A neutral Cu monovacancy (10-fold site) in Cu<sub>2</sub>Te (copper(I) telluride) (Cmcm, orthorhombic) (36 atoms/cell) was studied in r²SCAN+D3(BJ), where its N(E) within ~0.4 eV of E<sub>F</sub> equals 0.404 states/eV per atom.

Within r2SCAN, AuAg4In7 (Amm2) is found to have a lattice constant a of 5.712 Å, a cell parameter along the b axis of 9.971 Å and a lattice constant c of 9.306 Å.

FePt (iron platinum) (C2/m, monoclinic) was studied in r2SCAN, where its V/N equals 14.0 A^3/atom. When FePt (P4/mmm) is measured, the volume is 13.80 Å³/atom (diffraction).

RuNi<sub>4</sub> intermetallic (I4/m, tetragonal) was studied in OFR2, where its N(E) within ~0.4 eV of E<sub>F</sub> equals 1.578 states/eV per atom.

Within PBEsol, neutral interstitial N in Y<sub>2</sub>Pt<sub>8</sub>P (yttrium platinum phosphide) (Cm, monoclinic) (33-atom supercell, elemental reference states) is found to have a formation energy E<sub>f</sub> of 1.36 eV.

Within WC, Ge<sub>4</sub>S<sub>2</sub>SeTe(0 1 0) surface (P2<sub>1</sub>/m, monoclinic) (3.9 Å thin film) (remark: doubtful: it includes the strain energy of another functional's geometry) is found to have a surface energy per unit area of 0.23 J m-2.

Within HSE06, the (100) surface of Pd6Cu2Ge (C2/m) (8.0 Å film) (remark: doubtful) is found to have a N(E) within ~0.2 eV of E<sub>F</sub> of 0.287 states/eV per atom.

Within HSE06, the (10-10) surface of La3Pt2NiSn3 (P-62m) (13.1 Å film) is found to have a N(E) within ~0.2 eV of E<sub>F</sub> of 0.406 states/eV per atom.

AuAsTe (C2/m, monoclinic) was studied in r2SCAN, where its V/N equals 25.6 A^3/atom.

A freestanding sheet of TaSnSSe<sub>3</sub> (Pm, monoclinic) (1L) was studied in r²SCAN+D3(BJ), where its cleaving energy equals 0.34 J m-2.

Within WC, a neutral N self-interstitial in orthorhombic TiNbW2N4 (Amm2, #38) (simulation box of 24 atoms) is found to have a N(E) within ~0.4 eV of E<sub>F</sub> of 0.239 states/eV per atom.

Within r²SCAN+D3(BJ), a neutral C interstitial in SnSi7C8 (C2) (48-atom cell, from the pure elements) is found to have a formation energy E<sub>f</sub> of 5.79 eV.